Within LDA, ordered Ba0.5Sr0.5F2 (space group P4/mmm) is found to have a formation energy from the elements of -4.4 eV/atom. strontium zirconium ruthenium oxide (Sr2ZrRuO6) (space group P4/mbm) was studied in SevenNet-0 (machine-learned potential), where its ω_max(Γ) of the simulation cell equals 760.7 1/cm and its relative energy vs. I4/m ordering equals 5.621 meV per atom. Within PBE, intermetallic Ni2Hg6Zn5 (space group I-43m) is found to have a lattice parameter along the a axis of 9.714 Å. Within PBE, intermetallic In2Al5 (space group R-3m) (+1.2% uniaxial strain along [11-20]) is found to have a mean density of states in a window of roughly ±0.2 eV centred on E_F of 0.449 states/eV per atom, a strain energy per atom of -1.169 meV per atom and a uniaxial tensile stress (negative in compression) of 0.506 GPa. vanadium hydride (V2H) (space group C2/m) (+3% biaxial strain in the (001) plane) was studied in r2SCAN, where its mean density of states in a window of roughly ±0.2 eV centred on E_F equals 0.655 states/eV per atom and its average Fermi velocity equals 3.615 10⁵ m/s. BaCaH4 (space group Pmn21) was studied in PET-OMat-S (machine-learned potential) (remark: without LO-TO splitting), where its highest phonon wavenumber at q = 0 (without LO–TO splitting) equals 1007 1/cm. A two-dimensional crystal of cadmium bismuth iodide (Cd2BiI) was studied in PBE, where its average nearest-neighbor distance equals 2.934 Å, its separation of the outermost nuclei along the surface normal equals 4.230 Å, its lattice parameter along the a axis equals 4.934 Å and its average Bi-site bond length (4 nearest neighbors) equals 2.865 Å. Within rSCAN, Zr2Hf4CS5 (space group Cm) is found to have a mean density of states in a window of roughly ±0.4 eV centred on E_F of 0.365 states/eV per atom. ordered Mg0.5Cd0.25Zn0.25O (space group Pm) (-1% biaxial strain in the (001) plane) was studied in PBEsol, where its calculated bandgap energy equals 1.2 eV. A sheet of MoSnS4 (on the lattice of VSnS4) was studied in HSE03, where its calculated bandgap energy equals 0.0 eV. Within PBE, barium zirconium titanium oxide (Ba3ZrTi2O9) (space group Pmm2) (remark: doubtful) is found to have a harmonic average of the effective mass of holes over crystal directions of 1.373 m_0. Within r2SCAN, cadmium zinc oxide (CdZn2O3) (space group Imm2) (+0.75% biaxial strain in the (001) plane) is found to have a calculated minimum direct band gap of 0.539 eV. Within LDA, TiMn2 (space group P63/mmc) (+1% biaxial strain in the (0001) plane) is found to have a calculated bandgap energy of 0.0 eV. Within TPSS, rock-salt VN (space group Fm-3m) is found to have a V/N of 9 A^3/atom. When it is measured, the volume is 8.77 Å³/atom (diffraction). BaAl2TiO6 (space group R32) was studied in MACE-MPA-0 (machine-learned potential), where its V/N equals 11 A^3/atom. Within PBEsol, Lu3In2P5 (space group C2/m) is found to have a mean density of states in a window of roughly ±0.2 eV centred on E_F of 0.155 states/eV per atom.